PTaO$_{4}$ (space group Cmmm, orthorhombic) / GGA-PBE (remark: doubtful: it includes the strain energy of another functional's geometry) / formation energy from the elements -1.9 eV atom⁻¹
alpha-cristobalite silicon(IV) oxide / r2SCAN meta-GGA / average volume per atom 14 Å³ per atom; vs observed: volume 14.27 Å³/atom (296 K, diffraction)
RuHfB (space group P-62m, hexagonal) / GGA-PBEsol / average volume per atom 13 Å³ per atom
W3GeSi5 (space group Cm), -1.5% uniaxial strain along [010] / GGA-PBEsol (remark: doubtful) / D(E) averaged from about 0.2 eV below to about 0.2 eV above E$_{F}$ 0.105 states/eV per atom
VFe7B4 (space group Cmm2) / revPBE / D(E) averaged from about 0.4 eV below to about 0.4 eV above E$_{F}$ 0.877 states/eV per atom / degree of spin polarisation around E$_{F}$ -3.38 % / maximum atom-resolved spin moment 1.821 μ_B
Mn$_{2}$CuO$_{3}$ (space group I4/mmm, tetragonal) / GGA-PBE / average volume per atom 10 Å³ per atom
Sc3Ga2N5 (space group C2/m) / GGA-PBE / avg. NN distance at the Ga site (6 neighbors) 2.195 Å
NbW$_{3}$S$_{8}$ (space group P-6m2, hexagonal), +3% biaxial strain in the (0001) plane, other dimensions held / PBE+D3(BJ) / average distance from each atom to its closest neighbor 2.443 Å / shortest W–neighbor distance in the first coordination shell 2.436 Å / d$_{max}$ from W to its first coordination shell 2.437 Å